Calculations on LaMnAsO (P4/nmm) (at 4 GPa) with r²SCAN yield a maximum atom-resolved spin moment of 3.567 μ_B. In the lab, LaMnAsO (tetragonal, P4/nmm) at ambient pressure shows an ordered moment of 3.34 μB (powder, for Mn, 2 K, neutron diffraction).

Calculations on Mg4Ni6SbO12 (P1) with PBE+U yield a maximum atom-resolved spin moment of 2.080 μ_B.

With GGA-PBEsol, we obtain for Sr₂CoVO₆ (strontium cobalt vanadium oxide) (P4/mmm) (at 4 GPa) (remark: doubtful) a maximum atom-resolved spin moment of 1.503 μ_B.

With GGA-PBE, we obtain for Cr4Co8Ga3Al (R-3m) a maximum atom-resolved spin moment of 1.620 μ_B.

Calculations on Mn3TeO6 (R-3) with PBE+U (remark: not the ground state) yield a maximum atom-resolved spin moment of 4.533 μ_B.

Calculations on RbMgCrF₇ (rubidium magnesium chromium fluoride) (Cmcm) with r²SCAN yield a maximum atom-resolved spin moment of 2.070 μ_B.

Calculations on MnCdSn2O6 (R3) with GGA-PBEsol yield a maximum atom-resolved spin moment of 4.488 μ_B.

Calculations on bismuth nickel oxide (BiNiO₃) (R3c) (spins ferromagnetic) with r²SCAN (remark: doubtful) yield a maximum atom-resolved spin moment of 1.045 μ_B. Experiment gives BiNiO3 (P-1) an ordered moment of 1.76 μB (for Ni, 5 K, neutron powder diffraction).

With GGA-PBE, we obtain for BaMn2Bi2 (I4/mmm) (+1.2% biaxial strain in the (100) plane) a maximum atom-resolved spin moment of 3.762 μ_B. In the lab, BaMn2Bi2 (I4/mmm) shows an ordered moment of 3.83 μB (for Mn, at 4 K, by neutron diffraction, on a single crystal).

With GGA-PBEsol, we obtain for Cd₂MnO₄ (cadmium manganese oxide) (Fmmm) a maximum atom-resolved spin moment of 2.498 μ_B.

Calculations on PFeO₃ (P4mm) (at 5 GPa) with SCAN yield a maximum atom-resolved spin moment of 3.913 μ_B.

With GGA-PBE, we obtain for ScCo₆Sn₄Ge₂ (scandium cobalt tin germanide) (P6/mmm) a maximum atom-resolved spin moment of 0.000 μ_B.

With r²SCAN, we obtain for La₄Cr₂Os₄O₁₉ (lanthanum chromium osmium oxide) (I222) a maximum atom-resolved spin moment of 2.670 μ_B.

Calculations on VMn₅As₄ (vanadium manganese arsenide) (Cmc2₁) with GGA-PBE yield a maximum atom-resolved spin moment of 3.120 μ_B.

With GGA-PBEsol, we obtain for BeCuO₂ (beryllium copper oxide) (I-42d) a maximum atom-resolved spin moment of 0.592 μ_B.

With HSE06, we obtain for ordered MnS₀.₅Se₀.₅ (C2/m) (-0.8% uniaxial strain along [001]) a maximum atom-resolved spin moment of 4.383 μ_B.

With GGA-PBE, we obtain for NaMnO2 (P-1) (at 4.5 GPa) a maximum atom-resolved spin moment of 3.491 μ_B. In the lab, NaMnO2 (P-1) at ambient pressure shows an ordered moment of 2.92 μB (for Mn, neutron powder diffraction).

With r²SCAN, we obtain for a freestanding sheet of ordered VSe₁.₅Te₀.₅ (+1.2% biaxial strain in its plane) a maximum atom-resolved spin moment of 1.234 μ_B.

With LAK, we obtain for BaSr₂Mn₃O₉ (barium strontium manganese oxide) (P-3m1) (remark: not the ground state) a maximum atom-resolved spin moment of 2.775 μ_B.

With GGA-PBE, we obtain for W₃CrN₄ (tungsten chromium nitride) (P3m1) (remark: doubtful) a maximum atom-resolved spin moment of 1.847 μ_B.

With LDA, we obtain for double perovskite strontium cobalt tungstate (I4/m) a maximum atom-resolved spin moment of 0.916 μ_B. Experimentally, Sr2CoWO6 (P21/c) has an ordered moment of 2.35 μB (powder, for Co, 4 K, neutron diffraction).

With GGA-PBE, we obtain for TaFeP (tantalum iron phosphide) (Pnma) a maximum atom-resolved spin moment of 0.000 μ_B.

With GGA-PBE, we obtain for Lu₂MnAg₅B₂ (lutetium manganese silver boride) (P4/mbm) a maximum atom-resolved spin moment of 3.840 μ_B.

Calculations on Cs₂RbMnO₃ (cesium rubidium manganese oxide) (P2₁2₁2₁) with PBE+U yield a maximum atom-resolved spin moment of 3.710 μ_B.

Calculations on La₄CoZnO₈ (lanthanum cobalt zinc oxide) (Cmmm) with r²SCAN yield a maximum atom-resolved spin moment of 2.560 μ_B.

Calculations on K₃Fe₂ZnF₉ (potassium iron zinc fluoride) (P4/mmm) with r²SCAN yield a maximum atom-resolved spin moment of 3.700 μ_B.

With PBE+U, we obtain for RbNa2FeF5 (P4/mbm) a maximum atom-resolved spin moment of 3.760 μ_B.

With LAK, we obtain for NaMnVF6 (P42nm) a maximum atom-resolved spin moment of 4.602 μ_B.

With PBE+U, we obtain for the Mg-Eu-Ni compound MgEu₄Ni (F-43m) a maximum atom-resolved spin moment of 6.850 μ_B.

With HSE06, we obtain for Ba₂TiMnO₆ (barium titanium manganese oxide) (P4/mmm) (remark: not the ground state) a maximum atom-resolved spin moment of 2.679 μ_B.

With GGA-PBE, we obtain for La₂ScFeO₆ (lanthanum scandium iron oxide) (R-3) a maximum atom-resolved spin moment of 3.884 μ_B.

With PBE+U, we obtain for Cu₂Cr₃GaO₈ (copper chromium gallium oxide) (R-3m) a maximum atom-resolved spin moment of 2.930 μ_B.